{"compound": "Ti7CN6", "space_group": "R-3m", "method": "MACE-MPA-0 (machine-learned potential)", "bulk modulus B [GPa]": 256}
{"compound": "Cd₂SnO₄", "system": "thin (010)-oriented layer, ≈10 Å thick, Cd → Mg substitution at the outermost Cd sites", "method": "HSE06@PBE", "valence band maximum below the vacuum level [eV]": 7.75}
{"compound": "In₄Al₃GaO₁₂", "space_group": "R3", "method": "HSE06", "remark": "doubtful: it includes the strain energy of another functional's geometry", "mixing enthalpy with respect to R3c InAlO₃ and R3c InGaO₃ [meV/atom]": 3.718}
{"compound": "SrBiS₂F", "space_group": "P4/nmm", "system": "atomically thin sheet, layer number N = 1", "method": "r2SCAN+D3(BJ)", "mean nearest-neighbour distance [angstrom]": 2.548, "geometric thickness (center to center of the outermost atoms) [angstrom]": 10.77, "cell length a [angstrom]": 4.021}
{"compound": "CdBiS₂Br", "space_group": "C2/m", "system": "As substituting for S (As_S) (4-fold site), 1 out of 12", "method": "PBE", "remark": "doubtful", "net spin magnetization integrated over the cell [Bohr magnetons]": 0.108, "maximum site-projected spin moment [Bohr magnetons]": 0.032}
{"compound": "LuNbO4", "space_group": "I41/amd", "method": "r2SCAN", "formation enthalpy [eV per atom]": -3.35}
{"compound": "Hf₃TaSi₈", "space_group": "C222", "system": "neutral missing Hf atom (v_Hf) (next to 2 Hf, 10 Si and 2 Ta), 24-atom supercell", "method": "r2SCAN", "DOS near EF (about ±0.4 eV) [states/eV per atom]": 0.317}
{"compound": "δ-GaSe", "space_group": "P6₃mc", "system": "Si substituting for Ga (Si_Ga) (site 1 of 4), 12.5% Si-doped", "method": "HSE06+D3(BJ)", "remark": "doubtful", "net spin magnetization integrated over the cell [Bohr magnetons]": 0.251, "maximum site-projected spin moment [Bohr magnetons]": 0.063}
{"compound": "Mg₂CdZnTe₄", "space_group": "P3m1", "system": "Sb substituting for Cd (Sb_Cd), 1 out of 4", "method": "HSE06+D3(BJ)", "net spin magnetization integrated over the cell [Bohr magnetons]": 0.999, "maximum site-projected spin moment [Bohr magnetons]": 0.295}
{"compound": "SnSSe", "space_group": "P2/m", "system": "sheet, 1 layer", "method": "PBE0", "calculated band gap [eV]": 2.23, "experimental value": "SnSSe (alloy, P-3m1): band gap = 1.59 eV (nanostructure, diffuse reflectance)"}
{"compound": "Sc₂AlGa₃As₆", "space_group": "P31m", "method": "PBEsol", "ρ_calc [g/cm³]": 4.371, "mean nearest-neighbour distance [angstrom]": 2.479, "cell length a [angstrom]": 7.100, "lattice constant c [angstrom]": 6.749, "average distance between Al and its 4 nearest neighbours [angstrom]": 2.446, "average distance between Sc and its 4 nearest neighbours [angstrom]": 2.598}
{"compound": "Fe₄Co(100) surface", "space_group": "C2/m", "system": "10.5 Å thin film", "method": "RPBE", "remark": "doubtful", "DOS near EF (about ±0.2 eV) [states/eV per atom]": 1.913}
{"compound": "Co₂PtNi₉", "space_group": "P3̄m1", "method": "PET-OMat-S (machine-learned potential)", "bulk modulus B [GPa]": 198}
{"compound": "InGaAl₂N₄", "space_group": "Pm", "system": "C substituting for N (C_N) (next to 3 Al and 1 Ga), 6.25% C-doped", "method": "PBE", "cell length a [angstrom]": 5.261, "length of lattice vector b [angstrom]": 3.267, "lattice constant c [angstrom]": 5.710, "average nearest-neighbor distance at the 4-coordinate dopant site [angstrom]": 2.032, "relative change in mean atomic volume [%]": 1.027}
{"compound": "L12 AuCu3", "space_group": "Pm-3m", "system": "neutral Cu vacancy, 32-atom cell, Au-rich", "method": "PET-MAD-S 1.6 (machine-learned potential)", "energy of formation [eV]": 0.84}
{"compound": "Ta₃B₄", "space_group": "Immm", "system": "Zr substituting for Ta (Zr_Ta) (12-fold site), 1 out of 15", "method": "PBEsol", "DOS near EF (about ±0.4 eV) [states/eV per atom]": 0.254}